Simulation summary

With PBE0, we obtain for TlYTe2 (R-3m) a theoretical direct gap Eg,dir of 2.421 eV. With DFT (LDA), we obtain for zinc-blende aluminum monophosphide (F-43m, no. 216) a Voigt–Reuss–Hill shear modulus of 47.48 GPa, a VRH Young's modulus of 121.1 GPa, a C11 of 132.8 GPa, a C12 of 68.65 GPa, a C44 of 61.78 GPa and an ω_max(Γ) of the simulation cell of 441.5 cm^-1. Calculations on ScAuO2 (P63/mmc) with DFT-PBEsol yield a C33 of 385.9 GPa, a C44 of 18.62 GPa, a Voigt-Reuss-Hill Poisson ratio ν_VRH of 0.368, a longitudinal wave velocity of the polycrystalline aggregate of 4.989 km s⁻¹, a polycrystalline shear wave velocity of 2.281 km s⁻¹ and a θD from the mean sound velocity of 320.8 K. With DFT-r2SCAN, we obtain for K4CdP2 (R-3m, no. 166) a formation enthalpy of -0.47 eV per atom. With DFT-PBEsol, we obtain for beta-tin Si (I41/amd) an average DOS within approximately ±0.2 eV of the Fermi level of 0.353 states/eV per atom, an average vF of 12.71 10⁵ m/s and an energy with respect to the hexagonal diamond structure of 178.6 meV/atom. With PET-OMAD-S (machine-learned potential), we obtain for B3 beryllium monosulfide (-0.5% axial strain in the [110] direction) an average volume per atom of 14.1 A^3/atom. With PET-OMAD-S (machine-learned potential), we obtain for CaRh2Si2 (I4/mmm, no. 139) a Voigt–Reuss–Hill shear modulus of 71.88 GPa, a VRH Young's modulus of 180.9 GPa, a C11 of 221.6 GPa, a C12 of 95.45 GPa, a C13 of 78.21 GPa and a C33 of 182.9 GPa. With PET-MAD-S 1.6+D3(BJ) (machine-learned potential), we obtain for delafossite silver indium oxide (R-3m, no. 166) ((0001) in-plane biaxial strain of -0.5%) an E(ε) − E(0) of 0.460 meV/atom and an average of the two in-plane principal stresses (tension taken as positive) of -1.026 GPa. Calculations on fluorite cadmium difluoride (under 5 GPa pressure) with PET-OMAD-S (machine-learned potential) yield a longitudinal wave velocity of the polycrystalline aggregate of 5.176 km s⁻¹, a polycrystalline shear wave velocity of 2.209 km s⁻¹ and a θD from the mean sound velocity of 320.2 K. Measurements on CdF2 (CaF2 type, Fm-3m) at ambient pressure find a Debye temperature of 317 K (298 K, diffraction, X-ray Debye-Waller factors). Measurements on CdF2 (fluorite, Fm-3m) at ambient pressure find a longitudinal speed of sound of 4.829 km/s (295 K, Hill average of single-crystal constants, ultrasonic pulse) and a transverse speed of sound of 2.26 km/s (295 K, Hill average of single-crystal constants, ultrasonic pulse). Calculations on PtS (P42/mmc) (-0.5% uniaxial strain along [001]) with GFN1-xTB (tight binding) (remark: doubtful: it relaxed to a cell whose proportions differ from the given one's by over 8%) yield an E(ε) − E(0) of 0.104 meV/atom and a uniaxial normal stress (compression negative) of -0.413 GPa. Calculations on AlBN2 (P-4m2, no. 115) (+1.5% [001]/[100] shear strain) with DFT-r2SCAN yield an average distance from each atom to its closest neighbor of 1.707 Å, a shortest Al–neighbor distance in the first coordination shell of 1.825 Å and a longest Al–neighbour distance in the first coordination sphere of 1.841 Å. With WC, we obtain for TiWAlC (P-6m2) an average DOS within approximately ±0.2 eV of the Fermi level of 0.548 states/eV per atom. Calculations on wurtzite ZnSe (P63mc) with PET-OMAD-S (machine-learned potential) yield an average volume per atom of 22.4 A^3/atom. In the lab, it shows a volume of 22.39 Å³/atom (diffraction). Calculations on ScInN2 (P3m1) (-2% biaxial strain in the (0001) plane) with DFT (LDA) yield a theoretical band gap Eg of 1.66 eV. Calculations on PtCu3 (Pm-3m) (-1.2% uniaxial strain along [001]) with DFT-PBEsol yield a lowest zone-centre optic mode frequency (negative when imaginary) of 141.2 cm^-1. Calculations on MgAgAs-type ScAuSn with SCAN yield a theoretical band gap Eg of 0.34 eV.